{"formula": "AlGaIn₄N₆", "sg": "P3m1", "xc": "LDA", "remark": "doubtful: the gap is so narrow that the bands may be inverted", "hole effective mass (harmonic mean over directions) [mₑ]": 0.140}
{"formula": "layered LiCoO2", "sg": "R-3m", "xc": "PBEsol", "average volume per atom [A^3/atom]": 7.9, "experimental value": "volume 8.04 Å³/atom (298 K, diffraction)"}
{"formula": "GaScN2", "sg": "P3m1", "xc": "mBJ", "theoretical direct band gap [eV]": 3.582}
{"formula": "HfS₄V", "sg": "Pc", "xc": "TPSS", "remark": "doubtful: it includes the strain energy of another functional's geometry", "E_form [eV atom⁻¹]": -1.02}
{"formula": "MoReS₂Te₂", "sg": "P-6m2", "case": "at 3 gigapascals", "xc": "rev-vdW-DF2", "average volume per atom [A^3/atom]": 20.8}
{"formula": "Al₂N₇Sc₅", "sg": "R-3m", "case": "under uniaxial strain of +1% in the [0001] direction", "xc": "PET-MAD-S 1.6 (machine-learned potential)", "average volume per atom [A^3/atom]": 10.5}
{"formula": "CaO₆Sn₂Sr", "sg": "Fm-3m", "case": "at 7.5 gigapascals", "xc": "PET-OMAD-S (machine-learned potential)", "average volume per atom [A^3/atom]": 12.6}
{"formula": "magnesium manganite", "sg": "Fddd", "xc": "PBE", "mass density [g cm⁻³]": 4.206, "⟨d_NN⟩ [Å]": 1.932, "lattice constant a [Å]": 8.057, "unit-cell parameter b [Å]": 8.155, "c-axis length [Å]": 9.526, "avg. NN distance at the Mg site (4 neighbors) [Å]": 1.991}